DFT results

* rhombohedral Cd<sub>4</sub>PbSTe<sub>4</sub> (R3m, rhombohedral): PET-OMAD-S (machine-learned potential) V/N 34 A^3/atom
* Mg3Y (I4/mmm): vdW-DF-cx V/N 25 A^3/atom
* monoclinic LaYLuF<sub>3</sub>Br<sub>6</sub> (Cm, monoclinic): HSE06+D3(BJ) calculated bandgap energy 4.7 eV
* orthorhombic AuSn<sub>2</sub> (Pnnm, orthorhombic), +4.5% biaxial strain in (010), no Poisson relaxation: rev-vdW-DF2 density of electronic states g(E) within roughly 0.2 eV on either side of the Fermi level 0.487 states/eV per atom, strain energy 32.87 meV/atom, mean in-plane stress σ<sub>∥</sub> (positive = tensile) 3.819 GPa
* perovskite MgGeO3 (Pnma): r2SCAN (remark: doubtful) hole effective mass (harmonic mean over directions) 1.817 m₀
* trigonal Zn<sub>2</sub>Si (P-3m1, trigonal), constrained to the Zn<sub>2</sub>Ga lattice: r2SCAN resistivity–mean free path product in the basal plane 6.375 10⁻¹⁶ Ω m², out-of-plane (c-axis) ρλ product 8.996 10⁻¹⁶ Ω m²
* orthorhombic B<sub>4</sub>P<sub>2</sub>AsSb (Amm2, orthorhombic): PBEsol calculated smallest valence-to-conduction band gap at the same k-point 0.706 eV
* orthorhombic Y<sub>2</sub>IrSi (Amm2, orthorhombic), +1% uniaxial strain parallel to [001]: r2SCAN+SOC V/N 22 A^3/atom
* PbCdSn2Se4 (P2/m), +1.5% uniaxial strain along [100], other dimensions held: PET-MAD-S 1.6 (machine-learned potential) strain energy 1.463 meV/atom, uniaxial tensile stress (negative in compression) 1.147 GPa
* tetragonal In<sub>4</sub>NP<sub>2</sub>As (P-4m2, tetragonal): MGGAC hole effective mass (harmonic mean over directions) 0.147 m₀
* La3Bi6SbAs2 (C2/m), +1% biaxial strain in the (010) plane, other dimensions held: PBEsol density of electronic states g(E) within roughly 0.4 eV on either side of the Fermi level 0.559 states/eV per atom, strain energy 2.447 meV/atom, mean in-plane stress σ<sub>∥</sub> (positive = tensile) 1.362 GPa
* orthorhombic CaTe<sub>3</sub> (Aea2, orthorhombic): mTASK m<sub>e</sub>* 0.35 m₀
* orthorhombic lanthanum sesquioxide (La<sub>2</sub>O<sub>3</sub>) (Pbcn, orthorhombic): optB86b-vdW V/N 17 A^3/atom; vs experiment: La2O3 (Ia-3): volume 18.62 Å³/atom (diffraction)
* monoclinic BaCu<sub>2</sub>SiSe<sub>2</sub>Te<sub>2</sub> (C2, monoclinic): PET-OMat-S (machine-learned potential) lowest zone-center optical phonon frequency (negative if imaginary) 33.51 1/cm
* hexagonal TiPdSi (P6<sub>3</sub>mc, hexagonal): PBEsol E<sub>f</sub> -0.8 eV atom⁻¹
* monoclinic MnZnCl<sub>2</sub> (C2/m, monoclinic): PBEsol net magnetization 0.0 μB/atom